First-principles data

| crystal | symmetry | system | method | E_f [eV atom⁻¹] | experimental value |
|---|---|---|---|---|---|
| SrGeSe2 | Pmc2_1, No. 26 | - | r2SCAN+rVV10 | -1.29 | - |
| Be2Si2As3P | C2 | - | DFT-r2SCAN | -0.33 | - |
| Ti2NbBi | P4_2/mmc, No. 131 | - | DFT-r2SCAN | -0.11 | - |
| MoGa12 | Im-3m | - | DFT-r2SCAN | -0.04 | - |
| NaSn2As2 | R-3m | - | optB86b-vdW | -0.27 | - |
| Ti4CuO2 | P2_1/m, No. 11 | no spin | DFT-r2SCAN | -1.58 | - |
| Sc5Si2S2 | Cmce, No. 64 | - | DFT-r2SCAN | -1.33 | - |
| Hg2SnSe4 | I-4, No. 82 | - | r2SCAN+rVV10 | -0.32 | - |
| CuHg2BSe4 | I-42m | - | r2SCAN+rVV10 | -0.16 | - |
| Zr5Se8 | Cm, No. 8 | - | r2SCAN+rVV10 | -1.52 | - |
| calcium pyrovanadate | C2/m, No. 12 | - | DFT-r2SCAN | -3.02 | Ca2V2O7 (P-1): formation enthalpy = -3083 kJ/mol (298 K, Kubaschewski's thermochemical tables) |
| RbCuMnS2 | Cmme, No. 67 | - | DFT-r2SCAN | -1.04 | - |
| ScSe2 | C2/m, No. 12 | - | DFT-r2SCAN | -1.58 | - |
| HfTi5N5 | C2/m | - | DFT-r2SCAN | -1.81 | - |
| scandium aluminate | R-3, No. 148 | - | DFT-r2SCAN | -3.53 | - |
| hafnium nickel tin half-Heusler | - | - | DFT-r2SCAN | -0.68 | - |
| BST50 | I4mm, No. 107 | - | r2SCAN+rVV10 | -3.50 | - |
| Cd5Te4S | R3m | - | r2SCAN+rVV10 | -0.54 | - |
| altaite (lead(II) telluride) | - | - | optB86b-vdW | -0.39 | formation enthalpy = -70.6 kJ/mol (at 298 K) |
| InGa3O6 | R3, No. 146 | - | DFT-r2SCAN | -1.99 | - |
| Sr2AuN | Cmcm, No. 63 | - | DFT-r2SCAN | -0.75 | - |
| CdIn2SiAs4 | I-42m, No. 121 | - | HSE06+D3 | -0.21 | - |
| Cu6Ag | Immm, No. 71 | - | DFT-r2SCAN | 0.06 | - |
| MgAl5O8 | F-43m, No. 216 | - | DFT-r2SCAN | -3.00 | - |